Computed values

Q: What does rVV10 give for Sn3PtS6Se2 (P3m1)?
A: The atomic volume is 23.5 Å^3/atom.

Task: estimate the GGA-PBEsol result for OsAlCl6 (R-3m, #166) (remark: not the ground state).
Answer: net magnetization 0.00 Bohr magnetons per atom

Q: What does vdW-DF3-opt2 give for Cd2Zn3S2Te3 (R3m, #160) (remark: doubtful: it includes the strain energy of another functional's geometry)?
A: The ΔE_f is -0.49 eV per atom.

Q: What does r²SCAN give for CaPtPb2O6 (Cmmm) (at 7.5 GPa)?
A: The longest Pb bond length in the first coordination shell is 2.198 angstrom and the relative change in volume ΔV/V_0 is -4.959 %.

Q: What does r²SCAN give for In2NSb (R3m)?
A: The calculated density is 6.771 g/cc, the average nearest-neighbour interatomic distance is 2.493 angstrom, the cell parameter a is 3.458 angstrom, the c-axis lattice parameter is 51.92 angstrom and the mean bond length between the N site and its 4 nearest neighbours is 2.152 angstrom.

Task: estimate the GGA-PBEsol result for CdSnO3 (cadmium metastannate) (R3c, #161).
Answer: atomic volume 12.4 Å^3/atom

Task: estimate the r²SCAN result for Rh2Cu3 (R-3m, #166) (+1% equibiaxial strain in (0001)).
Answer: N(E) within ~0.2 eV of E_F 0.869 states/eV per atom, energy relative to the unstrained structure 3.133 meV/atom and mean in-plane stress σ_∥ (positive = tensile) 3.704 GPa

Q: What does OFR2 give for ZrGe (zirconium monogermanide) (P6_3/mmc, #194)?
A: The atomic volume is 21.0 Å^3/atom.

Q: What does r²SCAN give for Mo2BC (molybdenum boron carbide) (Amm2, #38)?
A: The calculated density is 8.861 g/cc, the average nearest-neighbour interatomic distance is 2.040 angstrom, the cell parameter a is 2.920 angstrom, the b-axis lattice constant is 3.415 angstrom, the c-axis lattice parameter is 8.070 angstrom and the mean bond length between the Mo site and its 7 nearest neighbours is 2.360 angstrom.
As measured, Mo2BC (Cmcm) has a density of 8.74 g/cm³ (from unit cell).

Task: estimate the GGA-PBEsol result for CsKIn2Pb2 (P4mm, #99).
Answer: lowest Γ-point phonon frequency excluding acoustic modes (imaginary reported as negative) 29.07 1/cm

Q: What does LDA give for Ti3Zn (P6_3/mmc, #194)?
A: The N(E) within ~0.2 eV of E_F is 1.468 states/eV per atom.

Task: estimate the WC result for wurtzite zinc telluride (P6_3mc, #186).
Answer: calculated direct band gap 1.184 eV
Experimentally, ZnTe (P63mc) has a band gap of 2.3 eV (nanostructure, micro-photoluminescence of single nanowires at room temperature).

Task: estimate the GGA-PBEsol result for CoPdAg2In (P3m1, #156) (+0.8% equibiaxial strain in (0001)).
Answer: lowest Γ-point phonon frequency excluding acoustic modes (imaginary reported as negative) 90.77 1/cm

Task: estimate the mBEEF result for NiO (nickel monoxide) (R-3m, #166) (uniaxially strained by -1% along [1-100]).
Answer: atomic volume 9.1 Å^3/atom
In experiments on unstrained NiO (Fm-3m), the volume is 9.11 Å³/atom (diffraction).

Task: estimate the GGA-PBEsol result for Nb4Pd (Fmmm).
Answer: lowest Γ-point phonon frequency excluding acoustic modes (imaginary reported as negative) 49.88 1/cm

Q: What does LDA give for Nb4CuAgAl6 (C2/m, #12)?
A: The N(E) within ~0.4 eV of E_F is 0.468 states/eV per atom.

Q: What does HSE06+D3(BJ) give for CS2 (carbon disulphide) (R-3c, #167) (P = 4 GPa)?
A: The calculated direct band gap is 3.032 eV.

Task: estimate the r²SCAN result for Nb4Mo (I4/m) (+1% biaxial strain in the (001) plane).
Answer: cell parameter a 7.419 angstrom, c-axis lattice parameter 3.207 angstrom, calculated density 8.796 g/cc, average nearest-neighbour interatomic distance 2.792 angstrom, shortest Nb nearest-neighbour distance 2.792 angstrom and longest Nb bond length in the first coordination shell 3.385 angstrom

Q: What does N12-SX give for Ag3TaS3Te (R3m)?
A: The calculated bandgap energy is 2.59 eV.

Q: What does PET-OMat-S (machine-learned potential) give for InGa2PSb2 (P3m1, #156) (P = 2 GPa)?
A: The atomic volume is 27.8 Å^3/atom.

Task: estimate the GGA-PBEsol result for Y6AlGaN2 (Fm-3m, #225) (applied [110]–[001] shear of +6.75%).
Answer: lowest Γ-point phonon frequency excluding acoustic modes (imaginary reported as negative) 39.36 1/cm

Task: estimate the r2SCAN+rVV10 result for NiMoF6 (R-3, #148) (remark: doubtful).
Answer: hole effective mass (harmonic mean over directions) 4.496 m_e

Q: What does r2SCAN+rVV10 give for Sn2Pt2S6TeSe (Cm, #8)?
A: The calculated bandgap energy is 0.89 eV.

Q: What does r²SCAN give for K2NaSc3Se6 (Cm, #8)?
A: The mean separation ⟨d⟩ between potassium and its 6 closest neighbors is 3.217 angstrom and the mean separation ⟨d⟩ between sodium and its 6 closest neighbors is 3.180 angstrom.